DFT results

CsRb3Gd4S8 (space group R-3m, No. 166) | r2SCAN | net spin moment: 1.75 μB per atom
HfSn2PtS8 (space group P3m1, No. 156), +3.6% (0001) biaxial strain | LDA | volume: 21.4 Å^3/atom
Sr3Ta2O3S4 (space group P63, No. 173) | PBEsol | E_form: -2.20 eV atom⁻¹
Pb4SSe2Te (space group Cmme, No. 67) | r2SCAN | volume: 30.2 Å^3/atom
TiSn3SSe7 (space group P3m1, No. 156), +0.75% (0001) biaxial strain | PET-MAD-S 1.6+D3(BJ) (machine-learned potential) | volume: 24.9 Å^3/atom
TaS2H (space group R3m, No. 160) | HSE06+D3(BJ) | calculated band gap Eg: 2.57 eV
FePd2Se2 (space group Ibam, No. 72), -2.4% strain along the [010] axis, no transverse cell relaxation | HSE06 | calculated band gap Eg: 0.00 eV
Ni2Co3 (space group I4/mmm, No. 139) | PBEsol+SOC | mean density of states in a window of roughly ±0.2 eV centred on EF: 1.067 states/eV per atom | maximum local spin moment: 1.654 μB | magnitude of the largest atomic orbital magnetic moment: 0.070 μB
Ti3MoCo2Cu2 (space group P4mm, No. 99) | EAM (force field) (remark: without LO-TO splitting) | highest Γ-point phonon frequency: 301 1/cm
huntite-type YAl3B4O12 | PET-OMat-S (machine-learned potential) | volume: 9.2 Å^3/atom; vs experiment: volume = 9.03 Å³/atom (diffraction)
Ga5Al3TeSe7 (space group P3m1, No. 156) | LC-ωPBE | calculated band gap Eg: 5.50 eV
Pb4SO3 (space group P-43m, No. 215) | r2SCAN | mean density of states in a window of roughly ±0.2 eV centred on EF: 0.155 states/eV per atom